First-principles data

formula, symmetry, case, expt., method, remark, result
Tl2ZnSiSe4, I-4, -, -, HSE06, -, calculated bandgap 2.38 eV
RbPbSb, P63mc, -, -, HSEsol, -, mean atomic volume 39.2 Å^3/atom
NaLaOs4P4, P4/mmm, -, -, r²SCAN+rVV10, -, mean atomic volume 16.7 Å^3/atom
NaNbCl6, P312, -, NaNbCl6 (P21/c): volume = 26.04 Å³/atom (diffraction), r²SCAN+rVV10, -, mean atomic volume 25.4 Å^3/atom
NaMn4As3, P4/mmm, -, -, r²SCAN, -, calculated lowest direct bandgap 0.65 eV
Fe2O3, C2/m, -, Fe2O3 (γ): saturation moment per atom = 0.48 μB (0 K), r²SCAN+U, -, net magnetic moment μ 0.25 μB per atom
TlSbTeSe, Pm, start: r²SCAN, -, GW (G0W0@r²SCAN), -, calculated bandgap 0.56 eV
Tl4Fe3Cl12, C2/m, -, -, r²SCAN+U+rVV10, -, mean atomic volume 24.4 Å^3/atom
V2P, Pnma, -, -, PBE, -, theoretical density 5.78 g/cm3; formation energy with respect to competing phases -1 meV per atom; cohesive energy of the solid 5.55 eV atom⁻¹; total density of states (TDOS) at EF 0.76 per eV per atom
LiNbB3H, Cm, spin-unpolarized, -, r²SCAN, -, heat of formation -0.44 eV atom⁻¹
NiCoO2, P4/mmm, -, -, r²SCAN, -, "maximum atomic magnetic moment μ_max 2.50 μB; Js 0.00 T; lowest energy among non-FM spin configurations, referenced to FM -211 meV per magnetic atom"
Pb3MnS4, P4/nmm, -, -, r²SCAN, -, theoretical density 6.26 g/cm3; formation energy with respect to competing phases 47 meV per atom; cohesive energy of the solid 3.67 eV atom⁻¹
hexagonal SmPO4, -, -, -, r²SCAN, 4f levels left out, calculated bandgap 6.05 eV
Ti2Ru4GeSi, P4/mmm, -, -, r²SCAN, -, shear modulus 141 GPa; E-modulus 357 GPa
YNiP, Pnma, -, -, PBE, -, net magnetic moment μ 0.00 μB per atom
Lu6MnSn2, P-62m, -, -, r²SCAN, -, theoretical density 9.51 g/cm3; formation energy with respect to competing phases 20 meV per atom; cohesive energy of the solid 4.41 eV atom⁻¹; total density of states (TDOS) at EF 0.54 per eV per atom
ZnMnCr4S8, F-43m, -, -, r²SCAN, -, theoretical density 3.83 g/cm3; formation energy with respect to competing phases 0 meV per atom; cohesive energy of the solid 4.11 eV atom⁻¹
Ni3Bi2S2, C2/m, -, volume = 18.28 Å³/atom (diffraction), PBE, -, mean atomic volume 18.8 Å^3/atom
Na2CrCl4, P21/c, "double counting: following, kelvin: 600", -, "PBEsol+DMFT at 600 K, paramagnetic", -, PM-phase electronic gap within DMFT 2.1 eV; largest long-lived local moment of the paramagnet along a single axis from dynamical mean-field theory 4.0 μB; maximum instantaneous local moment along a single axis (DMFT) 4.01 μB
BaHgS2, Pmc21, -, -, PBE, -, net magnetic moment μ 0.00 μB per atom
Al3AsO6, R3, -, -, HSE06, -, calculated lowest direct bandgap 5.97 eV
CaB2C, R-3m, -, -, r²SCAN, -, mean atomic volume 11.8 Å^3/atom
Cd2HfF8, I-42m, -, -, HSE06, -, calculated bandgap 6.79 eV
BaTiO3, P41, -, "BaTiO3 (phase not stated): refractive index = 2.4 (single crystal, at 589 nm, described as isotropic); BaTiO3 (tetragonal, P4mm): size of the birefringence = 0.055 (single crystal, at 589 nm, 298 K, optically negative, nc < na)", "r²SCAN, of the electrons alone, at long wavelengths", -, refractive index n 2.298; linear birefringence 0.050
PbBiVO5, P-1, -, -, r²SCAN, -, theoretical density 7.03 g/cm3; formation energy with respect to competing phases -10 meV per atom; cohesive energy of the solid 4.94 eV atom⁻¹
Hf2CrFeGe2, P21/m, -, -, r²SCAN, -, net magnetic moment μ 0.00 μB per atom
Pt, -, -, -, r²SCAN, -, heat of formation 0.00 eV atom⁻¹
Sr2Lu2O5, Cmcm, -, -, r²SCANh, -, net magnetic moment μ 0.00 μB per atom
KB2PH8, Imm2, -, -, PBE, -, heat of formation -0.28 eV atom⁻¹
B2O3, C2, spin-unpolarized, "B2O3 (amorphous): density = 1.8 g/cm³ (ambient conditions); B2O3 (phase not stated): cohesive energy = 3145.7 kJ/mol (298 K, enthalpy of atomisation at 298.15 K)", PBE, -, theoretical density 0.81 g/cm3; cohesive energy of the solid 6.75 eV atom⁻¹
Sn3WO6, R3m, -, -, r²SCAN, -, theoretical density 5.80 g/cm3; formation energy with respect to competing phases 138 meV per atom; cohesive energy of the solid 5.12 eV atom⁻¹
CrPS3, P63, -, -, PBE, -, mean atomic volume 19.6 Å^3/atom